Relaxed structures from a DFT study of Cr on Ga's site in GaSb (F-43m)

They can include metastable forms and reference structures, such as a clean host or a free molecule. Learned potentials proposed many of the starting structures, and made any amorphous part.

A periodic cell (CrGa26Sb27, charge -3), relaxed in DD-RSH-CAM:
54
Lattice="9.157 0 -9.157 0 9.157 -9.157 9.157 9.157 0" pbc="T T T"
Ga 12.235 12.199 -18.26
Ga 15.346 15.312 -18.248
Sb 16.951 16.935 -16.96
Sb 13.75 13.785 -16.801
Sb 10.751 10.676 -16.73
Ga 18.24 15.304 -15.359
Ga 15.26 12.236 -15.262
Ga 15.336 18.224 -15.342
Ga 9.223 12.202 -15.248
Ga 12.244 15.277 -15.241
Sb 10.676 7.607 -13.771
Sb 7.628 10.679 -13.768
Sb 13.743 10.692 -13.743
Sb 10.685 13.784 -13.733
Sb 16.808 13.775 -13.747
Sb 13.749 16.87 -13.738
Ga 12.195 6.098 -12.204
Ga 9.169 9.156 -12.234
Ga 6.119 12.197 -12.209
Ga 12.226 12.237 -12.224
Ga 18.254 12.178 -12.226
Ga 15.245 15.264 -12.243
Ga 12.143 18.225 -12.155
Ga 9.238 15.312 -12.139
Sb 10.685 4.525 -10.693
Sb 7.638 7.627 -10.691
Sb 13.762 7.61 -10.688
Sb 16.776 10.621 -10.719
Sb 4.558 10.681 -10.704
Sb 10.692 10.697 -10.695
Sb 7.625 13.772 -10.703
Sb 13.746 13.773 -10.675
Sb 10.529 16.936 -10.535
Ga 9.167 6.074 -9.166
Ga 6.093 9.158 -9.164
Ga 12.232 9.156 -9.171
Ga 9.161 12.242 -9.167
Ga 15.27 12.174 -9.234
Ga 12.131 15.305 -9.25
Cr 9.194 0.221 -9.137
Sb 4.564 7.604 -7.655
Sb 7.639 4.53 -7.646
Sb 10.687 7.63 -7.638
Sb 7.633 10.695 -7.638
Sb 13.767 10.679 -7.634
Sb 10.7 13.77 -7.635
Ga 6.125 6.094 -6.132
Ga 3.087 9.148 -6.088
Ga 9.158 9.159 -6.094
Ga 12.205 12.195 -6.13
Sb 4.579 4.574 -4.588
Sb 7.642 7.609 -4.567
Sb 10.701 10.683 -4.565
Ga 6.092 9.16 -3.082

A periodic cell (CrGa26Sb27, charge +1, net moment 4 μB), relaxed in DD-RSH-CAM:
54
Lattice="9.157 0 -9.157 0 9.157 -9.157 9.157 9.157 0" pbc="T T T"
Ga 12.195 12.191 -18.28
Sb 13.727 13.72 -16.791
Sb 10.723 10.61 -16.745
Sb 16.703 16.782 -16.715
Ga 9.193 12.192 -15.273
Ga 15.269 12.231 -15.266
Ga 9.141 6.134 -15.247
Ga 12.251 9.176 -15.219
Sb 10.691 7.627 -13.726
Sb 7.635 10.696 -13.722
Sb 13.734 10.71 -13.737
Sb 10.683 13.719 -13.744
Sb 16.793 13.72 -13.725
Sb 13.737 16.749 -13.734
Ga 15.214 9.172 -12.256
Ga 6.118 6.105 -12.194
Ga 12.196 6.103 -12.196
Ga 9.158 9.167 -12.207
Ga 12.206 12.23 -12.201
Ga 18.285 12.188 -12.19
Sb 10.757 16.78 -10.767
Sb 10.678 4.539 -10.676
Sb 7.639 7.625 -10.674
Sb 13.725 7.625 -10.69
Sb 16.744 10.597 -10.726
Sb 4.591 10.695 -10.676
Sb 10.679 10.685 -10.678
Sb 13.746 13.719 -10.675
Sb 7.637 13.761 -10.679
Ga 3.064 6.133 -9.167
Ga 9.157 6.092 -9.156
Ga 6.107 9.167 -9.154
Ga 12.208 9.167 -9.158
Ga 9.158 12.236 -9.156
Ga 15.281 12.188 -9.18
Cr 9.157 18.265 -9.159
Ga 15.246 6.126 -9.143
Sb 7.638 4.54 -7.633
Sb 4.588 7.627 -7.622
Sb 10.675 7.624 -7.638
Sb 7.636 10.685 -7.634
Sb 13.721 10.695 -7.633
Sb 10.677 13.762 -7.633
Ga 6.063 0.056 -6.061
Ga 3.046 3.093 -6.109
Ga 6.118 6.104 -6.116
Ga 12.2 6.106 -6.116
Ga 9.157 9.167 -6.104
Sb 4.579 4.585 -4.577
Sb 7.624 7.625 -4.588
Sb 10.68 10.695 -4.59
Ga 3.096 0.055 -3.092
Ga 9.175 6.125 -3.072
Ga 6.112 3.09 -3.043
